Calculations on a 2D slab of C with DFT-LDA (remark: without LO-TO splitting) yield a highest Γ-point phonon frequency of 1627 cm-1.

Calculations on Mg4Zn3O7 (R-3m) (-1.2% biaxial strain in the (0001) plane) with GGA-PBE yield an electron band mass of 0.33 m_0.

Calculations on MnBr2 (C2/m) (-0.8% biaxial strain in the (001) plane) with DFT-LDA yield a largest local magnetic moment (spin contribution) of 4.731 μB. As measured, unstrained MnBr2 (trigonal, P-3m1) has an ordered moment of 5 μB (for Mn, 1.35 K).

Calculations on TiTaAl6 (Cmmm) (-1.5% biaxial strain in the (001) plane) with r²SCAN yield a theoretical energy band gap of 0.00 eV.

Calculations on Fe3CoPt4 (C2/m) (+0.5% uniaxial strain along [001]) with EAM (force field) yield a mean atomic volume of 12.9 Å³/atom.

With GFN1-xTB (tight binding), we obtain for ordered Si0.5Ge0.5 (Pmma) (-2.4% biaxial strain in the (100) plane) a frequency of the lowest Γ-point optical mode (negative values denote imaginary frequencies) of 76.66 cm-1.

Calculations on AgO (P42/mmc) (+0.75% biaxial strain in the (001) plane) with DFT-LDA yield a frequency of the lowest Γ-point optical mode (negative values denote imaginary frequencies) of 117.7 cm-1.

With GGA-PBEsol, we obtain for Zr3TiO8 (P-4m2) (at 4 GPa) a relative volume change of -2.045 %.

Calculations on Mo2S3Te (P3m1) (-0.5% uniaxial strain along [11-20]) with rVV10 yield an average transverse strain of 0.105 %.

Calculations on ScAlSb2 (P3m1) with PET-OMat-S (machine-learned potential) yield a formation energy per atom of -0.25 eV per atom.

Calculations on TaV3C4 (Pm-3m) with GGA-PBEsol yield a formation energy per atom of -0.52 eV per atom.

Calculations on ordered W0.25Mo0.75Se2 (P-6m2) (+1.5% shear strain between [0001] and [11-20]) with PBE+D3(BJ) yield a ⟨dNN⟩ of 2.527 Å, a shortest Mo nearest-neighbour distance of 2.525 Å and a distance from molybdenum to the furthest atom in its first coordination sphere of 2.527 Å.

With DFT-LDA, we obtain for L12 ScAl3 (Pm-3m) a νH of 0.174, a vL (polycrystal) of 7.847 km/s, an aggregate shear-wave velocity VS of 4.929 km/s and an elastic-constant Debye temperature TD of 636.6 K. Experimentally, ScAl3 (Pm-3m) has a Poisson's ratio of 0.201.

Calculations on ordered W0.75Mo0.25O3 (P4) (-3% biaxial strain in the (100) plane, other dimensions held) with GGA-PBEsol yield an elastic strain energy of 16.38 meV per atom and an average of the two in-plane principal stresses (tension taken as positive) of -7.395 GPa.

Calculations on RbNaNiF4 (I4mm) with vdW-DF-cx yield a net magnetic moment μ of 0.29 μ_B/atom.

Calculations on NaBr2F (P4/mmm) with WC (remark: doubtful: the cell is unstable against strain in DFT) yield an elastic stiffness constant C11 of 50.69 GPa, an elastic stiffness constant C12 of -2.56 GPa, an elastic stiffness constant C13 of 8.00 GPa, an elastic stiffness constant C33 of 119.5 GPa and an elastic stiffness constant C44 of -5.90 GPa.